DFT results

ZrGa2 in Cmcm
functional: BEEF-vdW
V/N: 19 Å3/atom
observed: ZrGa2 (Cmmm): volume = 17.69 Å³/atom (diffraction)

ordered SrZn₂Al₀.₅Ga₀.₅Ge in Amm2
functional: vdW-DF3-opt2
V/N: 20 Å3/atom

NiCoIn₂Sb₂ in R3m, -0.5% biaxial strain in the (10-10) plane
functional: DFT (r2SCAN)
V/N: 20 Å3/atom

trigonal BaSi₂, +2.4% uniaxial strain along [0001]
functional: WC
V/N: 25 Å3/atom
observed: unstrained BaSi2 (P-3m1): volume = 25.20 Å³/atom (diffraction)

PdPtCo₂Si₂ in P4mm, +2.25% uniaxial strain along [110]
functional: DFT (PBEsol)
V/N: 13 Å3/atom

Y2CuGa in Fm-3m
functional: MS0
V/N: 22 Å3/atom

AgCu4Sn in F-43m
functional: hybrid DFT (HSE06)
V/N: 15 Å3/atom

AlCl₃ in R3̄, at 6 GPa
functional: r2SCAN+rVV10
V/N: 19 Å3/atom
observed: AlCl3 (C2/m) at ambient pressure: volume = 22.09 Å³/atom (diffraction)

Cu₂NiFe in P4mm
functional: PET-OMat-S (machine-learned potential)
V/N: 12 Å3/atom

NbKS₂ in P6̄m2
functional: DFT (PBEsol)
V/N: 19 Å3/atom
observed: NbKS2 (P63/mmc): volume = 19.65 Å³/atom (diffraction)

AlGaBAs₃ in P3m1
functional: SOGGA11
V/N: 20 Å3/atom

In2GaAlSe4 in C2, +1.5% biaxial strain in the (001) plane
functional: DFT (PBEsol)
V/N: 27 Å3/atom

InGa2B2N5 in R3m, at 1.5 GPa
functional: SevenNet-0 (machine-learned potential)
V/N: 10 Å3/atom

TiHf₃N₃ in R3m
functional: SevenNet-0 (machine-learned potential)
V/N: 13 Å3/atom

In₂MgCu₂Se₅ in Cm
functional: DFT (LDA)
V/N: 24 Å3/atom

HfRh2Zn in Fm-3m
functional: hybrid DFT (HSE06)
V/N: 15 Å3/atom

InSe in C2/m
functional: vdW-DF2
V/N: 32 Å3/atom

TaNb₂MoC₄ in Pmmm
functional: r2SCAN-L
V/N: 11 Å3/atom

BeCdGe₂Bi₄ in I4̄
functional: DFT (r2SCAN)
V/N: 31 Å3/atom

Ru₆NbTi in P4/mmm
functional: vdW-DF-C09
V/N: 14 Å3/atom

Pt₅PdTa₄ in Amm2
functional: DFT (r2SCAN)
V/N: 16 Å3/atom

Zr3N2 in R-3m
functional: PET-MAD-S 1.6 (machine-learned potential)
V/N: 15 Å3/atom

SrSnSSe in Pmm2
functional: PET-MAD-S 1.6 (machine-learned potential)
V/N: 29 Å3/atom

ZrAu₂P₂ in P3̄m1
functional: HSE12s+SOC
V/N: 18 Å3/atom

2-MnP₄, -1% biaxial strain in the (010) plane
functional: DFT (LDA)
V/N: 14 Å3/atom
observed: unstrained MnP4 (P-1): volume = 14.61 Å³/atom (diffraction)

SnGeSi6 in Cm
functional: DFT (PBEsol)
V/N: 22 Å3/atom

HfTiGe4 in Amm2, +1.2% biaxial strain in the (001) plane
functional: HISS+SOC
V/N: 17 Å3/atom

ZnMgLa₂N in P4/mmm
functional: DFT (LDA)
V/N: 21 Å3/atom

AgLiNaP in F4̄3m
functional: PET-MAD-S 1.6 (machine-learned potential)
V/N: 16 Å3/atom

BaSr3Zn2As2Sb2 in Pm
functional: DFT (PBEsol)
V/N: 31 Å3/atom

ordered Sn₀.₂₅Ge₁.₇₅Pb in P3m1
functional: DFT (r2SCAN)
V/N: 30 Å3/atom

Sn₃SrSe₄ in Pm3̄m
functional: MS0
V/N: 28 Å3/atom